DFT results

rMS-RPBEl run on Zn3MgSe3Te (Pmm2) finished: volume per atom = 25.7 Å^3/atom
MACE-MPA-0 (machine-learned potential) run on La6As2SbBiP2 (C2/m) finished: formation energy from the elements = -1.39 eV per atom
MACE-MPA-0 (machine-learned potential) run on Sn8CoMn3 (P422) finished: lowest optical phonon frequency at Γ (imaginary shown as negative) = 66.47 1/cm
LDA run on InPS4 (I-4) finished: volume per atom = 22.5 Å^3/atom; vs experiment: volume = 23.87 Å³/atom (diffraction)
GGA-PBEsol run on CuO (P4_2/mmc), (100) in-plane biaxial strain of +4.5% finished: calculated bandgap energy = 0.00 eV
vdW-DF2 run on SiC (I2_12_12_1), under 10 GPa pressure finished: volume per atom = 11.0 Å^3/atom; vs experiment: SiC (R3m) at ambient pressure: volume = 10.33 Å³/atom (diffraction)
WC run on trigonal BaSi2, (11-20) in-plane biaxial strain of -1.5% (remark: doubtful) finished: Fermi velocity averaged over the Fermi surface = 5.584 10⁵ m/s
EV93 run on SbAsN6 (R3) (remark: doubtful) finished: orientationally averaged electronic relative permittivity ε_r,∞ = 9.085, static refractive index n(0) averaged over directions = 3.014